With optB88-vdW, we obtain for the (100) facet of CuGaAl (P4/nmm, tetragonal) (film thickness 4.1 Å) (remark: doubtful: it includes the strain energy of another functional's geometry) a surface energy γ of 1.06 J m⁻². Calculations on the (10-10) surface of RhGe4 (P3121) (3.6 Å film) with r2SCAN yield a mean nearest-neighbour distance of 2.407 Å, a slab thickness between the outermost nuclei of 3.018 Å and a minimum nearest-neighbour distance of 2.367 Å. Calculations on a (101̄0)-oriented film of TiCu₂ (about 7 Å thick, with iridium in place of the outermost copper) with r2SCAN yield a density of electronic states g(E) within roughly 0.2 eV on either side of the Fermi level of 0.824 states/eV per atom. With SevenNet-0 (machine-learned potential), we obtain for ZrTa₇Al₄C₄ (Cm, monoclinic) a shear modulus (VRH average) of 53.46 GPa, a VRH-averaged elastic modulus E of 144.1 GPa, a maximum zone-centre vibrational frequency of the computational cell of 619.2 cm-1, a Ta₂AlC–Zr₂AlC mixing energy (P63/mmc endmembers as reference) of 0.509 meV per atom, a polycrystalline Poisson's ratio ν (Hill average) of 0.347 and a longitudinal sound velocity v_l (polycrystalline) of 4.653 km/s. Calculations on lead substituting for lithium in LiNb₃O₈ (lithium triniobate) (Cm, monoclinic) (1 out of 4) with DD-RSH-CAM yield a theoretical maximum gap around the Fermi energy of 2.525 eV and a theoretical energy gap between occupied and unoccupied states of 0.000 eV. Experimentally, undoped LiNb3O8 (P21/c) has a band gap of 3.71 eV (powder, diffuse reflectance). With HSE06, we obtain for TaNiP (Pnma, orthorhombic) (remark: doubtful: it includes the strain energy of another functional's geometry) an E_form of -0.89 eV/atom. With PBEsol, we obtain for the (100) facet of Y₃Ni₂Si₂ (Immm, orthorhombic) (film thickness 10.0 Å) an electron work function of 3.70 eV. Calculations on a neutral Ag vacancy in BaLa3Ag4 (P4/mmm) (32-atom cell, from the pure elements) with r2SCAN+SOC yield a formation energy E_f of 0.96 eV.